crystal	symmetry	case	functional	remark	result	experiment
AuCu3-type LaSn3	-	uniaxially strained by +2.25% along [001]	DFT (LDA)	doubtful	average DOS within approximately ±0.2 eV of the Fermi level 0.612 states/eV per atom; average Fermi velocity 5.930 10⁵ m/s	-
Al2SeS	P-6m2	-	GW (G0W0@PBE)	-	computed E_gap 2.1 eV	-
In2AlBN4	Cm	-	DFT-PBEsol	-	formation energy -0.3 eV/atom	-
Rb4CdNi3F12	R-3m	-	PBE+U	-	lattice constant a 6.108 Å; cell length c 30.26 Å	-
InGaO3	R-3	+3.38% shear, axes [1-100] and [11-20]	DFT-PBE	-	m_e* 0.17 m₀	-
MgZnSe2	Cm	-	DFT-PBEsol	-	m_e* 0.14 m₀	-
berlinite (AlPO4)	P3221	-	DFT-PBEsol	-	formation energy -2.7 eV/atom	formation enthalpy -1734 kJ/mol, or -2.995 eV/atom (hexagonal, 298.15 K)
stumpflite (PtSb)	-	-	DFT-PBE	-	lattice constant a 4.227 Å; cell length c 5.537 Å; ρ_calc 12.28 g/cm3; nearest-neighbor distance averaged over all atoms 2.787 Å; d_min(Sb–first shell) 2.806 Å; d_max from Sb to its first coordination shell 2.806 Å	a = 4.13, c = 5.483 Å (NiAs type)
NiFe3N	Pm-3m	-	DFT (LDA)	-	average DOS within approximately ±0.2 eV of the Fermi level 1.391 states/eV per atom; spin polarisation in the vicinity of the Fermi level -40.94 %; largest single-site spin moment (m_max) 1.765 μB	-
Ni2Ge	P63/mmc	at 5 GPa	DFT (LDA)	-	average DOS within approximately ±0.2 eV of the Fermi level 0.571 states/eV per atom	-
Hf2TiMoSi4	Pm	+2% biaxial strain in (001), no Poisson relaxation	DFT-r2SCAN	-	nearest-neighbor distance averaged over all atoms 2.550 Å; d_min(Mo–first shell) 2.651 Å; d_max from Mo to its first coordination shell 2.777 Å	-
InGaAlSb3	Imm2	+2% biaxial strain in the (100) plane	PET-OMat-S (machine-learned potential)	-	V/N 33 Å³ per atom	-
Zr3S2Se4	C2/m	-	r²SCAN+D3(BJ)-ATM	-	V/N 25 Å³ per atom	-
MgGeTi2O6	R3	-	DFT-PBE	-	formation energy -2.6 eV/atom	-
Co8Si3Ge	Pm	FM state	DFT-PBE	doubtful	formation energy -0.4 eV/atom	-
elpasolite Cs2AgBiBr6	-	-2.4% biaxial strain parallel to (001)	DFT-HSE06	-	computed E_gap 1.9 eV	unstrained Cs2AgBiBr6 (cubic double perovskite, Fm-3m): band gap 2.3 eV (powder, UV-Vis absorption)
CoSn2Si	Cmce	-	DFT-PBE	-	magnetic moment 0.0 Bohr magnetons per atom	-
LiPd2FeO4	C2/m	-	PET-OMat-S (machine-learned potential)	-	V/N 11 Å³ per atom	-
LaAlO3	P3m1	-	SevenNet-l3i5 (machine-learned potential)	-	V/N 14 Å³ per atom	LaAlO3 (Pm-3m): volume 11.08 Å³/atom (diffraction)
rutile SnO2	P42/mnm	-1.5% uniaxial strain along [100]	DFT-PBE	without LO-TO splitting	maximum zone-center phonon frequency (no LO-TO splitting) 690 cm-1	unstrained SnO2 (rutile, P42/mnm): highest zone-centre phonon 779.2 cm⁻¹ (powder, Raman)
Ba2HfSi2O8	P4bm	-	MACE-MPA-0 (machine-learned potential)	-	frequency of the lowest Γ-point optical mode (negative values denote imaginary frequencies) 29.67 cm-1	-
HfNbO4	R-3m	uniaxially strained by +2.4% along [0001]	DFT-r2SCAN	-	average strain perpendicular to the loading direction -0.901 %	-
C14 ZrMn2	P63/mmc	-0.75% uniaxial strain along [11-20]	DFT-PBEsol	-	magnetic moment 0.3 Bohr magnetons per atom	-
SnGe3Si2N8	Pm	under uniaxial strain of +1.6% in the [010] direction, other dimensions fixed	HSE06@PBE	-	computed E_g (direct) 3.530 eV	-